Calculated properties

At the r²SCAN+U+rVV10 level, orthorhombic SrMnBr4 [Cccm, orthorhombic] shows a hole effective mass along [001] of 0.55 m₀.
According to r²SCAN+U, monoclinic ZnFe2AsO4 [C2/c, monoclinic] has an As 4p orbital occupancy per atom of 2.1, a centre of gravity of the occupied As 4p states with respect to the Fermi energy of -4.99 eV, an O 2p orbital occupancy per atom of 5.1 and a centre of gravity of the occupied O 2p states with respect to the Fermi energy of -5.14 eV.
At the r2SCAN level, monoclinic Hf2Zr3Ni2 [C2/m, monoclinic] shows a Hf 5d PDOS at EF (states/eV/Hf atom) of 1.12, a Zr 4d PDOS at EF (states/eV/Zr atom) of 0.85 and a Ni 3d PDOS at EF (states/eV/Ni atom) of 0.38.
According to r2SCAN, monoclinic AgGa9Al2 [C2/m, monoclinic] has an unscreened Drude plasma energy of 8.63 eV, a minimum unscreened ħω_p over polarizations of 7.47 eV, a position of the lowest plasmon resonance of 13.56 eV, a localized surface plasmon resonance quality factor −ε1/ε2 at 633 nm of 0.98, a solar energy absorption of an opaque layer of 15 % and a luminous transmittance of a 10 nm thick film of 9 %.
According to HSE06, triclinic K4CuSi2O7 [P-1, triclinic] has a max abs(m) in Cu atomic spheres of 0.69 Bohr magnetons.
At the r²SCAN+rVV10 level, triclinic C6H5NO5S [P-1, triclinic] shows a hole effective mass at 6° from the normal to the ab plane of 11 m₀.
According to r2SCAN, CaSc2Zn3 [P4/mmm] has a zz component of the Ca electric-field-gradient tensor in its principal axis system of -2.09 ×10²¹ V/m², a Ca-site field-gradient asymmetry parameter of 0.00, a modulus of the calcium nuclear quadrupole coupling e²Qq/h of 2.06 MHz, a highest Ca NQR frequency of 0.442 MHz, a zz component of the Sc electric-field-gradient tensor in its principal axis system of 1.14 ×10²¹ V/m² and a Sc-site field-gradient asymmetry parameter of 0.00.
According to r2SCAN, tetragonal Sr2Pd4InGa3 [P-4m2, tetragonal] has a volume per atom of 20.7 Å³/atom.
At the r2SCAN level, hexagonal Ag3Zn3In [P6_3/m, hexagonal] shows an interband imaginary permittivity ε″ at 0.5 eV of 129, an interband imaginary permittivity ε″ at 0.75 eV of 59, an interband imaginary permittivity ε″ at 1 eV of 30, an interband imaginary permittivity ε″ at 1.25 eV of 16, an interband imaginary permittivity ε″ at 1.5 eV of 13 and an interband imaginary permittivity ε″ at 2 eV of 21.
According to r2SCAN, monoclinic Ba3RhPd [P2_1/m, monoclinic] has a zz component of the Rh electric-field-gradient tensor in its principal axis system of 0.80 ×10²¹ V/m², a Rh-site field-gradient asymmetry parameter of 0.27, a zz component of the Pd electric-field-gradient tensor in its principal axis system of -5.26 ×10²¹ V/m², a Pd-site field-gradient asymmetry parameter of 0.75, a modulus of the palladium nuclear quadrupole coupling e²Qq/h of 83.9 MHz and a highest Pd NQR frequency of 23.1 MHz.
According to r²SCAN+U, monoclinic Fr2CrCl5·4H2O [C2/c, monoclinic] has a Cr local moment of 2.47 Bohr magnetons.
According to r²SCAN+rVV10, monoclinic SnBi2Se [P2_1/m, monoclinic] has a 400–700 nm absorption cross section per volume of a sphere in water in the small-particle limit of 16 μm²/μm³ and a 700–1350 nm absorption cross section per volume of a sphere in water in the small-particle limit of 3.8 μm²/μm³.
At the r²SCAN + SOC level, orthorhombic CdSiN2 [Pna2_1, orthorhombic] shows a r2SCAN band gap with spin-orbit coupling of 1.98 eV.
According to r2SCAN, CrB-type calcium monosilicide has a volume per atom of 23.7 Å³/atom. Experiment gives CaSi (Cmcm) a volume of 24.22 Å³/atom (diffraction).
At the r²SCAN shifted to the HSE06 gap level, hexagonal ScPO4 (scandium orthophosphate) [P6_3mc, hexagonal] shows a RI (long-wavelength limit) of 1.46, an electronic dielectric constant of 2.13, a refractive index at 589 nm of 1.48, an optical birefringence (λ → ∞) of 0.000, a birefringence (λ = 589 nm) of 0.000 and a constringence of 45.
According to r2SCAN, Na4Al3Ta(PO4)6 [P1] has an average Bader volume of Na of 8.5 Å^3, an average Bader volume of Al of 3.2 Å^3, an average Bader volume of Ta of 8.8 Å^3, an average Bader volume of P of 2.7 Å^3 and an average Bader volume of O of 15.6 Å^3.
According to r2SCAN, Ni2PdAs [Cmcm] has a zz component of the Ni electric-field-gradient tensor in its principal axis system of -2.46 ×10²¹ V/m², a Ni-site field-gradient asymmetry parameter of 0.14, a modulus of the nickel nuclear quadrupole coupling e²Qq/h of 9.62 MHz, a highest Ni NQR frequency of 4.83 MHz, a zz component of the As electric-field-gradient tensor in its principal axis system of -5.02 ×10²¹ V/m² and an As-site field-gradient asymmetry parameter of 0.86.
At the r²SCAN+U+rVV10 level, NaAgMoBr6 [P-31c] shows a zz component of the Mo electric-field-gradient tensor in its principal axis system of 13.1 ×10²¹ V/m², a Mo-site field-gradient asymmetry parameter of 0.00, a modulus of the molybdenum nuclear quadrupole coupling e²Qq/h of 6.99 MHz, a highest Mo NQR frequency of 2.10 MHz, a zz component of the Br electric-field-gradient tensor in its principal axis system of 28.0 ×10²¹ V/m² and a Br-site field-gradient asymmetry parameter of 0.29.
According to r2SCAN, La2Ni4ZnAs3 [P-4m2] has an interband imaginary permittivity ε″ at 3 eV of 9.3 and an interband imaginary permittivity ε″ at 5 eV of 8.9.
According to r²SCAN+rVV10, monoclinic PtTe2Br [C2/m, monoclinic] has a volume per atom of 27.6 Å³/atom.
At the r²SCAN+rVV10 level, orthorhombic K2CaCdP2 [Ibam, orthorhombic] shows an elastic stiffness C11 of 58.4 GPa, an elastic stiffness C12 of 21.0 GPa, an elastic stiffness C13 of 12.3 GPa, an elastic stiffness C22 of 49.9 GPa, an elastic stiffness C23 of 22.4 GPa and an elastic stiffness C33 of 53.7 GPa.
At the HSE06 level, tetragonal Fe2CrO4 (chromium ferrite) [P4_1, tetragonal] shows a calculated smallest valence-to-conduction band separation at the same k-point of 2.78 eV.
According to HSE06, hexagonal Ga6(BO3)5F3 [P6_3/m, hexagonal] has a calculated smallest valence-to-conduction band separation at the same k-point of 6.68 eV and a calculated Eg (with SOC) of 6.62 eV.
At the r²SCAN+rVV10 level, trigonal RbKPaCl6 [P-31c, trigonal] shows a zz component of the Rb electric-field-gradient tensor in its principal axis system of 2.13 ×10²¹ V/m², a Rb-site field-gradient asymmetry parameter of 0.00, a modulus of the rubidium nuclear quadrupole coupling e²Qq/h of 6.86 MHz, a highest Rb NQR frequency of 3.43 MHz, a zz component of the K electric-field-gradient tensor in its principal axis system of 0.83 ×10²¹ V/m² and a K-site field-gradient asymmetry parameter of 0.00.
At the r²SCAN+rVV10 level, rhombohedral ZrTeS [R3m, rhombohedral] shows a 400–700 nm absorption cross section per volume of a sphere in water in the small-particle limit of 17 μm²/μm³ and a 700–1350 nm absorption cross section per volume of a sphere in water in the small-particle limit of 2.1 μm²/μm³.
At the r2SCAN level, orthorhombic Co3RhGa4 [Pmmm, orthorhombic] shows a largest sphere-integrated spin magnetic moment of 0.89 Bohr magnetons.
According to r²SCAN+rVV10, Rb2ZnBr4 [P21/c] has an elastic stiffness C46 of 0.3 GPa.
At the r2SCAN level, trigonal SrIn2GeSi [P3m1, trigonal] shows an interband imaginary permittivity ε″ at 0.5 eV of 4.5, an interband imaginary permittivity ε″ at 0.75 eV of 2.5, an interband imaginary permittivity ε″ at 1 eV of 1.7, an interband imaginary permittivity ε″ at 1.25 eV of 4.3, an interband imaginary permittivity ε″ at 1.5 eV of 12 and an interband imaginary permittivity ε″ at 2 eV of 19.
At the r2SCAN level, orthorhombic PtGe2 (platinum digermanide) [Pnnm, orthorhombic] shows an elastic stiffness C44 of 36.7 GPa, an elastic stiffness C55 of 92.6 GPa and an elastic stiffness C66 of 91.2 GPa.
At the r2SCAN level, orthorhombic Sr2Mg5Al5 [Pmmm, orthorhombic] shows a width of the photon-energy range with hyperbolic dispersion of 0.00 eV and an avg. Im ε_inter for λ from 800 to 2500 nm of 38.
At the r²SCAN+rVV10 level, monoclinic Rb3YNp2Te6 [C2/m, monoclinic] shows an energy above the convex hull of 2 meV per atom, a cohesive energy of 4.15 eV per atom, a mass per unit volume of 5.75 g/cm³ and a formation energy per atom including spin-orbit coupling of -1.465 eV per atom.
According to r2SCAN, Tl3Sc2VS6 [C2/m] has an effective valence band density of states (300 K) of 7.9e+18 cm⁻³, a ΔE to next VB (same spin) of 0.30 eV and an absolute VBM↑–VBM↓ separation of 0.02 eV.